Experiment gives LiVAsO5 (Pnma) a = 7.592, b = 6.471, c = 7.422 Å (diffraction, on the paper's own axes). Calculations on beta-LiVAsO5 with DFT (PBE) yield a lattice parameter along the a axis of 7.689 Å, a unit-cell edge length b of 6.530 Å, a lattice parameter c of 7.560 Å, a ρ_calc of 3.724 g/cm³, an average nearest-neighbor distance of 1.742 Å and a shortest Li–neighbor distance in the first coordination shell of 2.047 Å.

Measurements on AlTaO4 (C2/m) find a = 12.135, b = 3.776, c = 6.449 Å (database entry for the structure in Z. Anorg. Allg. Chem. 596, on the paper's own axes). Measurements on unstrained AlTaO4 (alumotantite, Pbcn) find a density of 7.47 g/cm³. With DFT (PBEsol), we obtain for AlTaO4 (space group C2/m) (-1.2% biaxial strain in the (001) plane) a lattice parameter along the a axis of 12.02 Å, a unit-cell edge length b of 3.740 Å, a lattice parameter c of 6.499 Å, a ρ_calc of 6.486 g/cm³, an average nearest-neighbor distance of 1.856 Å and a shortest O–neighbor distance in the first coordination shell of 1.814 Å.

Calculations on Hf2 O8 Ti1 V1 (space group Cm) (+3.6% biaxial strain in the (001) plane) with DFT (PBEsol) yield a lattice parameter along the a axis of 13.22 Å, a unit-cell edge length b of 3.992 Å, a lattice parameter c of 6.560 Å, a ρ_calc of 5.878 g/cm³, an average nearest-neighbor distance of 1.895 Å and a shortest V–neighbor distance in the first coordination shell of 1.667 Å.

Calculations on Sn4S3Se2Te3 (space group Pm) (-3.6% uniaxial strain along [010]) with PBE+D3(BJ) yield a lattice parameter along the a axis of 6.776 Å, a unit-cell edge length b of 3.721 Å, a lattice parameter c of 12.50 Å, a ρ_calc of 5.859 g/cm³, an average nearest-neighbor distance of 2.724 Å and a shortest Te–neighbor distance in the first coordination shell of 2.901 Å.

Calculations on Mg3HgO4 (space group Cmmm) (-0.75% biaxial strain in the (100) plane) with DFT (PBE) yield a lattice parameter along the a axis of 6.404 Å, a unit-cell edge length b of 8.836 Å, a lattice parameter c of 3.114 Å, a ρ_calc of 6.360 g/cm³, an average nearest-neighbor distance of 2.151 Å and a shortest O–neighbor distance in the first coordination shell of 2.084 Å.

With DFT (PBEsol), we obtain for Co7 Ir1 (space group P-6m2) (+3% biaxial strain in the (0001) plane) a lattice parameter along the a axis of 2.606 Å, a lattice parameter c of 15.69 Å, a ρ_calc of 10.89 g/cm³, an average nearest-neighbor distance of 2.449 Å, a shortest Ir–neighbor distance in the first coordination shell of 2.584 Å and a relative change in the (0001) interplanar spacing of -1.812 %.

In experiments on unstrained Ge2 In1 Sb1 Te5 (trigonal, P-3m1), the density is 6.4356 g/cm³ (X-ray density from lattice parameters). Calculations on Ge2 In1 Sb1 Te5 (space group P3m1) (+1.6% uniaxial strain along [1-100]) with r2SCAN+rVV10 yield a lattice parameter along the a axis of 4.253 Å, a lattice parameter c of 17.31 Å, a ρ_calc of 6.309 g/cm³, an average nearest-neighbor distance of 2.900 Å, a shortest In–neighbor distance in the first coordination shell of 2.895 Å and a largest In–ligand distance in the first coordination shell of 3.139 Å.

With r2SCAN+rVV10, we obtain for B1 Ga1 N2 (space group P-62m) (at 2 GPa) a lattice parameter along the a axis of 4.918 Å, a lattice parameter c of 6.154 Å, a ρ_calc of 4.195 g/cm³, an average nearest-neighbor distance of 1.556 Å, a shortest Ga–neighbor distance in the first coordination shell of 1.769 Å and a largest Ga–ligand distance in the first coordination shell of 1.910 Å.

Calculations on C2 Ge1 Sn1 (space group R3m) with DFT (PBE) yield a lattice parameter along the a axis of 3.424 Å, a lattice parameter c of 17.54 Å, a ρ_calc of 6.025 g/cm³, an average nearest-neighbor distance of 1.842 Å, a shortest Ge–neighbor distance in the first coordination shell of 2.100 Å and a largest Ge–ligand distance in the first coordination shell of 2.100 Å.

With DFT (PBE), we obtain for As4 Ga1 In4 P1 (space group I4mm) a lattice parameter along the a axis of 3.989 Å, a lattice parameter c of 28.26 Å, a ρ_calc of 6.350 g/cm³, an average nearest-neighbor distance of 2.743 Å, a shortest P–neighbor distance in the first coordination shell of 2.535 Å and a largest P–ligand distance in the first coordination shell of 2.865 Å.

Calculations on S4 Ti1 Zr1 (space group P-3m1) with PBE+D3(BJ) yield a lattice parameter along the a axis of 3.509 Å, a lattice parameter c of 11.21 Å, a ρ_calc of 3.713 g/cm³ and an average nearest-neighbor distance of 2.488 Å.

As measured, TiSi (Pnma) has a = 6.55, b = 3.64, c = 4.99 Å (published cell of synthetic TiSi, on the paper's own axes). As measured, unstrained TiSi (Pnma) has a density of 4.32 g/cm³ (X-ray). With r2SCAN meta-GGA, we obtain for B27 titanium monosilicide (+1.5% biaxial strain in the (001) plane) a lattice parameter along the a axis of 6.607 Å, a unit-cell edge length b of 3.689 Å, a lattice parameter c of 4.954 Å, a ρ_calc of 4.178 g/cm³, an average nearest-neighbor distance of 2.486 Å and a shortest Si–neighbor distance in the first coordination shell of 2.409 Å.

As measured, WC (P-6m2) has a = 2.906, c = 2.838 Å (hexagonal, X-ray diffraction) and a density of 15.77 g/cm³ (X-ray). Calculations on hexagonal WC (space group P-6m2) with DFT (PBE) yield a lattice parameter along the a axis of 2.922 Å, a lattice parameter c of 2.848 Å, a ρ_calc of 15.44 g/cm³, an average nearest-neighbor distance of 2.208 Å, a shortest C–neighbor distance in the first coordination shell of 2.208 Å and a largest C–ligand distance in the first coordination shell of 2.208 Å.

Calculations on Mo1 S4 W1 (space group Cm) (-1.2% biaxial strain in the (100) plane) with r2SCAN+D3(BJ) yield a lattice parameter along the a axis of 15.35 Å, a unit-cell edge length b of 3.133 Å, a lattice parameter c of 10.86 Å, a ρ_calc of 6.428 g/cm³, an average nearest-neighbor distance of 2.392 Å and a shortest Mo–neighbor distance in the first coordination shell of 2.390 Å.

Measurements on Fe3Al (BiF3 type (D03), Fm-3m) at ambient pressure find a = 5.792 Å. Measurements on Fe3Al (Fm-3m) at ambient pressure find a density of 6.72 g/cm³. Calculations on D03-ordered triiron aluminide (at 2.5 GPa) with DFT (PBEsol) yield a lattice parameter along the a axis of 5.637 Å, a ρ_calc of 7.211 g/cm³, an average nearest-neighbor distance of 2.441 Å, a shortest Al–neighbor distance in the first coordination shell of 2.441 Å, a largest Al–ligand distance in the first coordination shell of 2.441 Å and a ΔV/V0 of -1.272 %.

Calculations on AlB5N6 (space group R32) (-0.8% uniaxial strain along [11-20]) with PBE+D3(BJ) yield a lattice parameter along the a axis of 4.528 Å, a lattice parameter c of 19.28 Å, a ρ_calc of 2.415 g/cm³, an average nearest-neighbor distance of 1.479 Å, a shortest B–neighbor distance in the first coordination shell of 1.406 Å and a largest B–ligand distance in the first coordination shell of 1.509 Å.

Calculations on Ca2 Cr1 Cu2 O5 (space group Cmmm) with PBE+U yield a lattice parameter along the a axis of 3.974 Å, a unit-cell edge length b of 19.40 Å and a lattice parameter c of 3.244 Å.

Calculations on Al3GaP4 (space group Cm) (+2.4% uniaxial strain along [010]) with DFT (PBEsol) yield a lattice parameter along the a axis of 14.25 Å, a unit-cell edge length b of 3.949 Å, a lattice parameter c of 6.617 Å, a ρ_calc of 2.765 g/cm³, an average nearest-neighbor distance of 2.364 Å and a shortest Al–neighbor distance in the first coordination shell of 2.363 Å.

In experiments on unstrained CdSnO3 (R-3), a = 5.453, c = 14.96 Å. In experiments on unstrained CdSnO3 (perovskite type, Pnma), the density is 7.615 g/cm³ (X-ray cell volume). With DFT-LDA, we obtain for ilmenite cadmium metastannate (+1.5% uniaxial strain along [0001]) a lattice parameter along the a axis of 5.430 Å, a lattice parameter c of 15.01 Å, a ρ_calc of 7.257 g/cm³, an average nearest-neighbor distance of 2.079 Å, a shortest Sn–neighbor distance in the first coordination shell of 2.046 Å and a largest Sn–ligand distance in the first coordination shell of 2.108 Å.

Calculations on B3 Ga1 Mn1 O7 (space group Cmme) with PBE+U yield a lattice parameter along the a axis of 7.928 Å, a unit-cell edge length b of 11.86 Å and a lattice parameter c of 4.488 Å.

Experiment gives Ag2Se (P212121) at ambient pressure a density of 8.19 g/cm³. Calculations on Ag2Se (disilver selenide) (space group Pn-3m) (at 1.5 GPa) with DFT-LDA yield a lattice parameter along the a axis of 5.469 Å, a ρ_calc of 5.982 g/cm³, an average nearest-neighbor distance of 2.368 Å, a shortest Ag–neighbor distance in the first coordination shell of 2.368 Å, a largest Ag–ligand distance in the first coordination shell of 2.368 Å and a ΔV/V0 of -2.677 %.

With DFT (PBE), we obtain for AgCuS2 (space group P21/c) (+1.5% biaxial strain in the (001) plane) a lattice parameter along the a axis of 5.682 Å, a unit-cell edge length b of 4.805 Å, a lattice parameter c of 6.007 Å, a ρ_calc of 4.893 g/cm³, an average nearest-neighbor distance of 2.321 Å and a shortest S–neighbor distance in the first coordination shell of 2.275 Å.

With DFT (PBE), we obtain for C1 Li4 Se1 Tl2 (space group R-3m) a lattice parameter along the a axis of 3.991 Å, a lattice parameter c of 33.35 Å, a ρ_calc of 5.712 g/cm³ and an average nearest-neighbor distance of 2.586 Å.

Experiment gives Au2 Th1 (P6/mmm) at ambient pressure a = 4.747, c = 3.421 Å (diffraction). With r2SCAN meta-GGA, we obtain for Au2 Th1 (space group P6/mmm) (at 6 GPa) a lattice parameter along the a axis of 4.735 Å, a lattice parameter c of 3.345 Å, a ρ_calc of 16.00 g/cm³, an average nearest-neighbor distance of 2.891 Å, a shortest Au–neighbor distance in the first coordination shell of 2.734 Å and a largest Au–ligand distance in the first coordination shell of 2.734 Å.

With r2SCAN meta-GGA, we obtain for HfTiV4H8 (space group I-4) (at 16 GPa) a lattice parameter along the a axis of 5.159 Å, a lattice parameter c of 7.581 Å, a ρ_calc of 7.212 g/cm³, an average nearest-neighbor distance of 1.775 Å, a shortest Hf–neighbor distance in the first coordination shell of 1.966 Å and a largest Hf–ligand distance in the first coordination shell of 1.984 Å.

Calculations on SnSi2 (space group P3m1) with DFT (PBEsol) yield a lattice parameter along the a axis of 4.105 Å, a lattice parameter c of 10.08 Å, a ρ_calc of 3.946 g/cm³, an average nearest-neighbor distance of 2.467 Å and a shortest distance between tin and a neighbouring atom of 2.548 Å.

With PBE+U, we obtain for Li8Cu3Cr2O10 (space group P1) a lattice parameter along the a axis of 5.441 Å, a unit-cell edge length b of 6.604 Å and a lattice parameter c of 7.671 Å.

Calculations on Pt2Ag2AlAs (space group P4mm) with DFT (PBEsol) yield a lattice parameter along the a axis of 3.983 Å, a lattice parameter c of 6.375 Å, a ρ_calc of 11.62 g/cm³, an average nearest-neighbor distance of 2.550 Å, a shortest Pt–neighbor distance in the first coordination shell of 2.531 Å and a largest Pt–ligand distance in the first coordination shell of 3.026 Å.

With r2SCAN meta-GGA, we obtain for Cd1 Pb3 S6 Sn2 (space group Cmmm) (-1.5% biaxial strain in the (100) plane) a lattice parameter along the a axis of 5.902 Å, a unit-cell edge length b of 17.15 Å, a lattice parameter c of 5.786 Å, a ρ_calc of 6.599 g/cm³, an average nearest-neighbor distance of 2.778 Å and a shortest Pb–neighbor distance in the first coordination shell of 2.834 Å.

With DFT (PBEsol), we obtain for C1 Ge2 Hf1 Si2 (space group P3m1) a lattice parameter along the a axis of 3.128 Å, a lattice parameter c of 11.43 Å, a ρ_calc of 6.722 g/cm³ and an average nearest-neighbor distance of 2.207 Å.

Calculations on Au2 P2 Si1 (space group Cmcm) (at 3 GPa) with r2SCAN meta-GGA yield a lattice parameter along the a axis of 3.112 Å, a unit-cell edge length b of 11.14 Å, a lattice parameter c of 11.03 Å, a ρ_calc of 8.405 g/cm³, an average nearest-neighbor distance of 2.276 Å and a shortest P–neighbor distance in the first coordination shell of 2.134 Å.

Calculations on Pb2Si4CGe5 (space group P3m1) (at 6 GPa) with r2SCAN+rVV10 yield a lattice parameter along the a axis of 3.346 Å, a lattice parameter c of 24.32 Å, a ρ_calc of 6.352 g/cm³, an average nearest-neighbor distance of 2.334 Å, a shortest Pb–neighbor distance in the first coordination shell of 2.435 Å and a largest Pb–ligand distance in the first coordination shell of 3.346 Å.